Calculated properties

r2SCAN meta-GGA predicts that the (110) surface of tetragonal TiTaC2 (titanium tantalum carbide) (P4/mmm, No. 123) (d_slab = 8.8 Å) has an E_vac − EF of 3.75 eV.
HSE06@PBE predicts that the (001) rutile MgF2 surface (P4_2/mnm, No. 136) (d_slab = 6.0 Å) has a calculated E_gap of 8.44 eV. As measured, bulk MgF2 (P42/mnm) has a band gap of 12.2 eV.
DFT (PBEsol) gives the (100) tetragonal Bi2O2S surface (I4/mmm, No. 139) (d_slab = 3.8 Å) an E_surf of 0.41 J m⁻².
MACE-MPA-0 (machine-learned potential) predicts that TiNbGe4 (F222) has a lowest zone-center optical phonon frequency (negative if imaginary) of 102.3 cm⁻¹.
DFT-LDA gives TiSe (Pnma) (remark: doubtful: the cells may differ in a second way, such as a distortion that only some of them made, so their differences needn't come from the stated change) an average DOS within approximately ±0.2 eV of the Fermi level of 0.547 states/eV per atom.
DFT-LDA predicts that chromium on the tungsten site in hexagonal ordered W0.5Mo0.5S2 (P-6m2, No. 187) (site fraction 1/4) (remark: doubtful) has a calculated largest energy gap near the Fermi level of 0.652 eV and a calculated energy gap between occupied and unoccupied states of 0.652 eV. When undoped W0.5Mo0.5S2 (alloy, P63/mmc) is measured, the band gap is 1.4 eV (photoluminescence at ambient conditions).
DFT (PBE) gives tetragonal HfZrSi2O8 (I-4m2, No. 119) an enthalpy of formation of -3.18 eV/atom.
HSE06 hybrid DFT gives the (10-10) surface of hexagonal InAlO3 (indium aluminum oxide) (P6_3/mmc, No. 194) (d_slab = 8.5 Å) an E_vac − E_CBM of 3.86 eV.
DFT (PBE) gives a slab cut parallel to the (100) plane of WO2 (tungsten oxide) (around 10 Å in thickness) an E_vac − EF of 5.91 eV.
DFT-LDA predicts that a 2D sheet of alpha-SnO (1 layer thick) has an E_vac − E_CBM of 2.48 eV. Experimentally, SnO (P4/nmm) has an electron affinity of 3.8 eV (printed film about 4 nm thick, UPS).
revPBE+D3 predicts that a 2D sheet of monoclinic ordered Bi2Se0.5S2.5 (Pm, No. 6) (1 layer thick) (remark: doubtful) has an E_vac − E_CBM of 4.97 eV.
r2SCAN meta-GGA predicts that Hg3Zn2SeTe4 (Cm) (remark: doubtful: the gap is so narrow that the bands may be crossed or inverted) has a calculated E_gap of 0.09 eV.
PBE+D3 gives Ge substituting for B in Sr2MgB2O6 (C2/m) (25% Ge) a M_tot per cell of 1 μB and a maximum atom-resolved spin moment of 0.362 μB.
SCAN gives Cs3RbH4 (Pm-3m) (remark: doubtful: it includes the strain energy of another functional's geometry) an enthalpy of formation of -0.25 eV/atom.
DFT (PBEsol) predicts that monoclinic W2HfSnS8 (tungsten hafnium tin sulfide) (C2/m, No. 12) has a cell volume per atom of 20.8 Å^3/atom.
DFT-LDA predicts that aluminum on the silicon site (next to 5 Si and 5 W) in orthorhombic ordered WGe0.5Si1.5 (Aem2, No. 39) (doped with 16.7% aluminum) has an average DOS within approximately ±0.4 eV of the Fermi level of 0.239 states/eV per atom.